Computed values

r²SCAN+rVV10 gives SnNaTeI (space group P4/nmm, tetragonal) a mean atomic volume of 32.5 Å³ per atom.

DFT (r2SCAN) gives alpha-GaO(OH) (space group Pnma) a mean atomic volume of 8.2 Å³ per atom. Experiment gives GaO(OH) (Pnma) a volume of 8.21 Å³/atom (303 K, diffraction).